Computed values

At the r2SCAN meta-GGA level, Ba1 Ca2 Sn1 (Cmcm) (+1.6% biaxial strain in the (001) plane) shows a lattice constant a of 5.252 Å, a lattice constant b of 13.80 Å, a lattice parameter c of 8.920 Å, a crystal density of 3.454 g/cm^3, an average nearest-neighbor distance of 3.365 Å and a minimum first-shell distance around Ca of 3.235 Å.
In the lab, unstrained Mg1 Te1 (P63mc) shows a volume of 33.00 Å³/atom (diffraction). According to WC, Mg1 Te1 (P4₂/mnm) (+1% uniaxial strain along [100]) has an average volume per atom of 34.8 Å3/atom.